Simulation summary

2H-WSe$_2$ / r2SCAN+rVV10 / volume: 21 Å³ per atom; vs experiment: volume = 20.26 Å³/atom (diffraction)
CaY3Au4Li4 (Cm) / PET-MAD-S 1.6 (machine-learned potential) / volume: 21 Å³ per atom